DFT results

TiHfCN in P4/mmm by LDA (remark: doubtful: it includes the strain energy of another functional's geometry) → E_f -1.68 eV atom⁻¹
ScMnO3 in P63cm by LDA (remark: doubtful: it includes the strain energy of another functional's geometry) → E_f -3.00 eV atom⁻¹
Rh3Ir in Pmm2 by PBE → E_f 0.03 eV atom⁻¹
NiAs-type PtSb in P63/mmc by PET-OMAD-S (machine-learned potential) → E_f -0.40 eV atom⁻¹ [observed: formation enthalpy -105 kJ/mol (298.15 K, direct synthesis calorimetry)]
NbSiC2 in P3m1 by revTPSS → E_f -0.03 eV atom⁻¹
InAlAsSb in R3m by PBE → E_f -0.18 eV atom⁻¹
ordered Sc0.6In0.4N in C2/m by SCAN (remark: doubtful: it includes the strain energy of another functional's geometry) → E_f -1.26 eV atom⁻¹
WMo2S6 in Cm, 2D sheet, 1 monolayer by PBE+D3(BJ) → E_f -0.91 eV atom⁻¹
WMoTe2Se2, 2D sheet by PET-OMAD-S (machine-learned potential) → E_f -0.38 eV atom⁻¹
TaMoS4 in P-6m2 by r2SCAN+rVV10 → E_f -1.14 eV atom⁻¹
ordered Sr0.75Ca0.25 in P63/mmc by PBEsol → E_f 0.01 eV atom⁻¹
PbSn in Cm by vdW-DF-C09 → E_f 0.21 eV atom⁻¹
CdZn3Se3Te in Cm by PBEsol → E_f -0.53 eV atom⁻¹
Th3Rh3AlGa2 in Amm2 by r2SCAN+rVV10 (remark: doubtful: it includes the strain energy of another functional's geometry) → E_f -0.96 eV atom⁻¹
PdAuSn8 in C222 by PET-OMat-S (machine-learned potential) → E_f -0.17 eV atom⁻¹
ordered Ba0.5Sr0.5F2 in R-3m by PBE → E_f -3.89 eV atom⁻¹